crystal, symmetry, case, method, remark, result, observed
hexagonal GaAlZn4O7, #194, +1.5% (0001) biaxial strain, LC-ωPBE, -, calculated energy gap 8.75 eV, -
orthorhombic zirconium disilicide (ZrSi2), #63, +1.5% strain applied along the [100] axis, MACE-MPA-0 (machine-learned potential), -, volume per atom 16.8 A^3/atom, unstrained ZrSi2 (Cmcm): volume = 16.71 Å³/atom (diffraction)
Sc6Ag2Ga3Sn, I4mm, -, DFT (r2SCAN), -, E_f -0.52 eV per atom, -
HfZrIr2Co2In2, P-4m2, -0.8% biaxial strain in the (001) plane, HSE03, -, net spin moment 0.26 μB per atom, -
monoclinic NBT (NaBiTi2O6), #15, -, hybrid DFT (HSE06), -, volume per atom 15.8 A^3/atom, -
NaSrHgBi, F-43m, -3% biaxial strain in the (001) plane, DFT (r2SCAN), doubtful, hole effective mass mh* harmonically averaged over directions 0.174 m₀, -
tetragonal MnMgRb2F6, #123, +1% (001) biaxial strain, DFT (PBEsol), not the ground state, volume per atom 14.4 A^3/atom, -
rhombohedral Al2Zn3S5Se, #146, +1% (0001) biaxial strain, DFT (LDA), -, calculated energy gap 1.99 eV, -
Ti2TaVGe2, Immm, -, optB88-vdW, -, DOS near EF (about ±0.2 eV) 0.607 states/eV per atom, -
orthorhombic RuHfGe, #62, -, PET-OMat-S (machine-learned potential), -, Debye temperature ΘD from the average sound velocity 310.2 K, -
cubic TiAg3NaTe4, #215, -, MS2, doubtful: it includes the strain energy of another functional's geometry, E_f -0.43 eV per atom, -
rhombohedral PtTa3S4Te4, #160, -, MACE-MPA-0 (machine-learned potential), without LO-TO splitting, highest optical phonon frequency at Γ 345 cm-1, -
orthorhombic Ni2MgO3, #65, lattice fixed to that of MgCu2O3, DFT (PBEsol), -, DOS near EF (about ±0.2 eV) 0.829 states/eV per atom; spin polarization ratio near the Fermi energy -50.86 %; largest atomic spin magnetic moment 0.420 μB, -
trigonal ordered Hf0.5Zr0.5SeTe, #164, -, HSE06+D3(BJ), doubtful: it includes the strain energy of another functional's geometry, E_f -1.24 eV per atom, -
rhombohedral NdRbS2, #166, -, hybrid DFT (HSE06), -, net spin moment 0.75 μB per atom, -
tetragonal Au6Si, #123, -, DFT (LDA), -, E_f -0.02 eV per atom, -
ZnIn4P4Se, R3m, on the lattice of ZnIn4P4S, DFT (PBEsol), -, hole effective mass mh* harmonically averaged over directions 0.162 m₀, -
Ba3ZrTi2O9, Pmm2, -, DFT (r2SCAN), -, longest Zr–X distance (X = first-shell neighbor) 2.139 Å, -
BaTiSe3, P63/mmc, -, DFT (r2SCAN), doubtful, DOS near EF (about ±0.2 eV) 0.272 states/eV per atom, -
orthorhombic Al5Ni2Lu, #71, -, DFT (PBEsol), -, DOS near EF (about ±0.2 eV) 0.301 states/eV per atom, -
tetragonal ordered Mg0.5Zn0.5Rh2Ga, #123, "ordered, space group P4/mmm, 67% unlike pairs", DFT (r2SCAN), -, DOS near EF (about ±0.4 eV) 0.299 states/eV per atom; energy per atom referenced to the P4/mmm-ordered phase with 100% unlike pairs 13.37 meV/atom, -
orthorhombic AlGaSe3, #36, -1.2% (010) biaxial strain, HSE06+D3(BJ), -, calculated energy gap 2.71 eV, -
orthorhombic nickel tantalate (NiTa2O6), #65, -, DFT (LDA), not the ground state, largest atomic spin magnetic moment 1.506 μB, "NiTa2O6 (P42/mnm): ordered moment = 1.93 μB (for Ni, at 2 K, by neutron diffraction, on a powder)"
trigonal Zn4Cd2Se3Te3, #156, -, M06-SX, -, calculated smallest valence-to-conduction band gap at the same k-point 1.034 eV, -